{"compound": "Ba3La4O9", "space_group": "R3", "system": "substitutional Br impurity at the O site (site 3 of 3), 1 in 18", "method": "PBEsol", "energy of substitution [eV]": 2.7}
{"compound": "SrPdF6", "space_group": "R-3", "system": "neutral F vacancy defect, 32-atom cell, from the pure elements", "method": "HSE06", "remark": "doubtful: it includes the strain energy of another functional's geometry", "defect formation energy [eV]": 2.3}
{"compound": "Na3Sn2F6Cl", "space_group": "R-3c", "system": "Ca substituting for Na (site 2 of 2), 1 in 6", "method": "HSE06", "remark": "doubtful: the cells may be in different spin or electronic states, so their differences needn't come from the stated change", "calculated largest spacing between adjacent energy levels near the Fermi level [eV]": 2.036, "total spin moment ms of the cell [μ_B]": 0.000, "largest on-site spin moment [μ_B]": 0.000, "measured": "undoped Na3Sn2F6Cl (R-3c): band gap 3.88 eV (UV-vis-NIR diffuse reflectance)"}
{"compound": "CsRbNbCl4Br2", "space_group": "I-4m2", "method": "PBEsol+DMFT", "maximum long-time d-shell magnetic moment in the paramagnetic phase [μ_B]": 0.930, "max. instantaneous d moment [μ_B]": 1.616}
{"compound": "WIrRhAl", "space_group": "I4/mmm", "method": "PET-MAD-S 1.6 (machine-learned potential)", "GH [GPa]": 142.1, "modulus of elasticity (Hill average) [GPa]": 352.6, "highest Γ-point phonon frequency of the simulation cell [cm^-1]": 383.7, "excess enthalpy over a mechanical mixture of P4/mmm WRh2Al and P4/mmm WIr2Al [meV atom⁻¹]": -15.27, "νH": 0.241, "isotropic aggregate VP [km/s]": 5.288}
{"compound": "Li2UN2", "space_group": "P-3m1", "system": "(10-11) surface, 10.5 Å film", "method": "LDA", "calculated energy band gap [eV]": 0.0}
{"compound": "CaCrP2O7", "space_group": "P-1", "system": "neutral O vacancy defect (site 2 of 7), 44-atom cell", "method": "PBEsol+DMFT", "remark": "not the ground state", "maximum long-time d-shell magnetic moment in the paramagnetic phase [μ_B]": 3.917, "max. instantaneous d moment [μ_B]": 3.965}
{"compound": "NbGa", "space_group": "I41/amd", "system": "(001) face, 14.8 Å film", "method": "LDA", "density of states within about 0.2 eV of the Fermi energy [states/eV per atom]": 0.653}